Simulation summary

| formula | symmetry | system | method | remark | result | lab value |
|---|---|---|---|---|---|---|
| Hg2PbBi5 | Cm | - | BEEF-vdW | - | electronic density of states near the Fermi level (within about 0.2 eV) 0.490 states/eV per atom | - |
| Nb8Mn | I4/mmm | - | r²SCAN | - | atomic volume 17 Å³/atom | - |
| C16H12N8Se2 | P-1 | at 4.5 GPa | SOGGA | - | calculated lowest direct bandgap 1.756 eV | - |
| corundum-type Mg4Ta2O9 | - | +1.5% equibiaxial strain in (0001) | PBEsol | - | effective mass of electrons 0.93 m_0 | - |
| Cd5Hg3Se6Te2 | R3m | +1.5% uniaxial strain along [1-100] | r²SCAN | - | strain energy 0.802 meV atom⁻¹; σ (uniaxial, tension positive) 0.598 GPa | - |
| Sr4AuCu3 | Pmm2 | - | MACE-MPA-0 (machine-learned potential) | - | E_form -0.3 eV/atom | - |
| Ta2Os | P-3m1 | - | MACE-MPA-0 (machine-learned potential) | - | incompressibility 307 GPa | - |
| MnB2 | P6/mmm | - | LDA | - | electronic density of states near the Fermi level (within about 0.4 eV) 0.318 states/eV per atom; largest on-site spin moment 1.998 μ_B | ordered moment 2.6 μB (powder, for Mn, neutron diffraction) |
| Co4Cu5Ni | P2/m | - | r²SCAN | - | shortest Cu nearest-neighbour distance 2.435 Å; maximum first-shell Cu–neighbour separation r_max 2.571 Å | - |
| PtPdV6Si4 | Pm | -1% uniaxial strain parallel to [010] | r²SCAN | - | atomic volume 13 Å³/atom | - |
| K3RhO4 | I4/mmm | - | HSE06 | doubtful | calculated energy gap 0.9 eV | - |
| PdGe3P4 | I-42m | - | PBEsol | - | electronic density of states near the Fermi level (within about 0.2 eV) 0.066 states/eV per atom | - |
| TiFe4Zn | F-43m | +1.6% biaxial strain in (110), no Poisson relaxation | mBEEF | doubtful | total magnetic moment per atom 1.1 μB/atom | - |
| NbTa2Fe3 | P4/mmm | - | r²SCAN | - | atomic volume 14 Å³/atom | - |
| L12-ordered CoPt3 | - | - | PBEsol+SOC | - | electronic density of states near the Fermi level (within about 0.2 eV) 1.441 states/eV per atom; largest on-site spin moment 1.902 μ_B; largest orbital moment magnitude on any atom 0.066 μ_B | ordered moment 1.64 μB (Cu3Au type, for Co, atomically ordered) |
| InPtAu6 | I4/mmm | - | r²SCAN | - | density 17.58 g/cm³; mean distance to the closest neighbouring atom 2.871 Å; cell length a 4.058 Å; lattice parameter c 17.11 Å; mean distance between the indium site and the 12 closest atoms 2.915 Å | - |